First-principles data

Within DFT-PBEsol, AlB2-type ZrB2 (space group P6/mmm) is found to have a PBEsol orientation-averaged coefficient of linear thermal expansion α at 300 K in the full quasiharmonic approximation of 4.9 ppm/°C and a degree of compensation of positive thermal expansion by NTE modes at T = 300 K, calculated with PBEsol of 0.0 %. Measurements on ZrB2 (P6/mmm) find a linear thermal expansion coefficient of 6.8 10⁻⁶/K (hexagonal, 298 to 1273 K).
Ca<sub>2</sub>ThHfAs<sub>4</sub> (calcium thorium hafnium arsenide) (space group #10) was studied in r²SCAN+rVV10, where its formation energy per atom equals -1.44 eV/atom.
Within r²SCAN+rVV10, AgTaOCl<sub>4</sub> (space group #12) is found to have a density of 4.76 g/cm³, an energy above the convex hull of competing phases of 31 meV/atom and a cohesive energy of 4.45 eV/atom.
Within r²SCAN+rVV10, half-Heusler CuCdSb is found to have a density of 8.00 g/cm³, an energy above the convex hull of competing phases of 24 meV/atom, a cohesive energy of 2.78 eV/atom and an electronic density of states at the Fermi level N(E<sub>F</sub>) of 0.27 per eV per atom.
Na<sub>5</sub>VS<sub>4</sub>Cl<sub>2</sub> (space group #38) was studied in r²SCAN+rVV10, where its highest piezoelectric coupling k² for thickness-longitudinal vibration equals 10.4 % and its e<sub>33</sub>,max equals 0.48 C/m².
Within DFT-HSE06, Li2SbO(PO4) (space group P4/ncc) is found to have a theoretical minimum direct band gap of 5.11 eV.
Within DFT-PBE, YCdSn<sub>2</sub> intermetallic (space group #123) is found to have a density of 7.23 g/cm³, an energy above the convex hull of competing phases of 13 meV/atom, a cohesive energy of 3.27 eV/atom and an electronic density of states at the Fermi level N(E<sub>F</sub>) of 0.47 per eV per atom.
Within r²SCAN+D4, BiThO<sub>3</sub>(IO<sub>3</sub>) (space group #29) is found to have an average volume per atom of 14.7 A^3/atom.
Pd<sub>2</sub>AgSn intermetallic (space group #225) was studied in r²SCAN, from the optical spectrum, where its free-carrier plasma frequency ω<sub>p</sub> equals 7.66 eV.
BaAsH (space group Cmcm) was studied in DFT-r2SCAN, where its magnetization M equals 0.00 μ_B/atom.
LiMg<sub>3</sub>Pd<sub>4</sub>Sb<sub>4</sub> (lithium magnesium palladium antimonide) (space group #215) was studied in DFT-r2SCAN, where its density equals 6.70 g/cm³, its energy above the convex hull of competing phases equals 14 meV/atom, its cohesive energy equals 3.41 eV/atom and its electronic density of states at the Fermi level N(E<sub>F</sub>) equals 0.36 per eV per atom.
Zr3I2Br4 (space group Cm) (temperature: 300, doping: 20) was studied in a relaxation time of 10 fs in r²SCAN with spin-orbit coupling, where its maximum n-type power factor at 300 K (τ = 10 fs) equals 17.4 μW/(cm K²) and its p-type power factor maximised over carrier concentration at 300 K for a 10 fs scattering time equals 9.6 μW/(cm K²).
Within r²SCAN+rVV10, Mn<sub>4</sub>CrO<sub>5</sub>(OH)<sub>5</sub> (space group #8) is found to have an average volume per atom of 9.0 A^3/atom.
Within DFT-r2SCAN, Rb3MoO4F (space group R3m) is found to have a magnetization M of 0.00 μ_B/atom.
Within r²SCAN+rVV10, Na2SnF6 (space group I4/m) is found to have a lowest zone-centre optical mode frequency of 44 1/cm and a top of the phonon spectrum at Γ with the LO–TO correction applied of 600 1/cm.
Na<sub>3</sub>NbO<sub>4</sub> (sodium niobium oxide) (space group #186) was studied in DFT-r2SCAN, where its average volume per atom equals 15.7 A^3/atom. As measured, Na3NbO4 (C2/m) has a volume of 12.25 Å³/atom (300 K, diffraction).
Within DFT-r2SCAN, InSnSbO<sub>6</sub> (space group #8) is found to have an electron effective mass m* of 0.27 m0.
Within DFT-r2SCAN, ThAuCd (space group P-62m) is found to have a density of 12.42 g/cm³, a cohesive energy of 4.06 eV/atom and an electronic density of states at the Fermi level N(E<sub>F</sub>) of 0.734 per eV per atom.
Zn<sub>5</sub>Se<sub>4</sub>I<sub>2</sub> (space group #115) was studied in DFT-r2SCAN, where its electron effective mass m* equals 0.19 m0.
Within DFT-r2SCAN, Na<sub>2</sub>Ca<sub>2</sub>NCl<sub>3</sub> (space group #164) is found to have a theoretical energy band gap of 2.87 eV.
RuBe<sub>2</sub> intermetallic (space group #227) was studied in DFT-r2SCAN, where its density equals 6.94 g/cm³, its energy above the convex hull of competing phases equals 72 meV/atom, its cohesive energy equals 4.99 eV/atom and its electronic density of states at the Fermi level N(E<sub>F</sub>) equals 0.38 per eV per atom.
Ra<sub>2</sub>SrCl<sub>6</sub> (radium strontium chloride) (space group #189) was studied in r²SCAN+rVV10, where its average volume per atom equals 28.7 A^3/atom.
LiSrN (space group P63/mmc) was studied in r²SCAN+rVV10, where its average volume per atom equals 14.3 A^3/atom.
Ag<sub>3</sub>In<sub>3</sub>Te<sub>4</sub>I<sub>4</sub> (space group #81) was studied in r²SCAN+rVV10, where its theoretical energy band gap equals 1.23 eV.
Within r²SCAN+rVV10, KLaSiS4 (space group P21) is found to have a theoretical energy band gap of 3.05 eV.
GaPBr4Cl4 (space group I-4) was studied in r²SCAN+D4, where its magnetization M equals 0.00 μ_B/atom.
B<sub>2</sub>S<sub>3</sub> (space group #176) was studied in DFT-HSE06, where its theoretical energy band gap equals 2.88 eV. Experimentally, B2S3 (phase not stated) has a band gap of 3.7 eV.
Within DFT-r2SCAN, Sr<sub>2</sub>O(CO<sub>3</sub>) (space group #38) (remark: without LO-TO splitting) is found to have a top zone-centre optical mode of 1466 1/cm.
The (10-10) surface of PrPd6Si4 (space group P-6m2) was studied in DFT-r2SCAN, where its specific surface energy equals 1.32 J m⁻².
ThVN<sub>3</sub> (thorium vanadium nitride) (space group #46) was studied in DFT-HSE06, where its theoretical minimum direct band gap equals 2.12 eV.
SrSn<sub>4</sub> intermetallic (space group #63) was studied in DFT-r2SCAN, where its width of the photon-energy range with indefinite permittivity equals 0.00 eV, its CIELAB chroma equals 3, its L* equals 89, its a* (redness/greenness) equals 0.00, its colour coordinate b* equals 3 and its lowest plasma energy E<sub>p</sub> over electric-field directions equals 4.84 eV.
SrPbI<sub>4</sub> (strontium lead iodide) (space group #26) was studied in r²SCAN+rVV10 (remark: without LO-TO splitting), where its top zone-centre optical mode equals 123 1/cm.